Calculated properties

PBE+U gives BaFe<sub>2</sub>Ta<sub>2</sub>O<sub>9</sub> (space group I4/mmm) a magnetic moment per atom of 0.00 μB/atom.
PBEsol+U gives H4FeO2Cl2 (space group C2/m) a magnetic moment per atom of 0.44 μB/atom. When H4FeO2Cl2 (C2/m) is measured, the saturation moment per atom is 0.4722 μB (in a saturating field, 4 K, static-field magnetization).
PBE+U gives ScV<sub>3</sub>CdO<sub>8</sub> (space group Cmc2<sub>1</sub>) a magnetic moment per atom of 0.00 μB/atom.
optB88-vdW predicts that FePS<sub>3</sub> (space group C2/m) has a magnetic moment per atom of 0.79 μB/atom.
PBEsol predicts that CuFeV<sub>2</sub>O<sub>7</sub> (space group C2) ((010) in-plane biaxial strain of +2.4%) has a magnetic moment per atom of 0.45 μB/atom.
r2SCAN gives Rb<sub>2</sub>Co<sub>3</sub>MnF<sub>12</sub> (space group R-3m) a magnetic moment per atom of 0.33 μB/atom.
PBEsol predicts that Fe15Co (space group Pm-3m) has a magnetic moment per atom of 2.23 μB/atom.
PBEsol predicts that YbMn<sub>2</sub>Sb<sub>2</sub> (space group P-3m1) (remark: 4f moments left out) has a magnetic moment per atom of 0.00 μB/atom.
PBE+U gives NaV<sub>6</sub>O<sub>15</sub> (space group Cm) a magnetic moment per atom of 0.04 μB/atom.
r2SCAN gives WCo<sub>3</sub>PtPd<sub>3</sub> (space group P-4m2) (using the WCo<sub>3</sub>PtNi<sub>3</sub> cell parameters) a magnetic moment per atom of 0.43 μB/atom.
PBE predicts that NiNbPAs (space group Pnma) has a magnetic moment per atom of 0.00 μB/atom.
PBEsol predicts that FePt<sub>3</sub>B<sub>4</sub> (space group Cm) has a magnetic moment per atom of 0.03 μB/atom.
optB88-vdW predicts that ordered VS<sub>1.5</sub>Te<sub>0.5</sub> (space group P3m1) has a magnetic moment per atom of 0.21 μB/atom.
r2SCAN gives CrNbS<sub>4</sub> (space group Cmmm) a magnetic moment per atom of 0.46 μB/atom.
LDA predicts that bcc Fe ((001) in-plane biaxial strain of +2%) has a magnetic moment per atom of 2.08 μB/atom. When unstrained Fe (Im-3m) is measured, the saturation moment per atom is 2.2 μB (bulk).
optB88-vdW predicts that TiRu<sub>2</sub>NbO<sub>8</sub> (space group Cmmm) has a magnetic moment per atom of 0.15 μB/atom.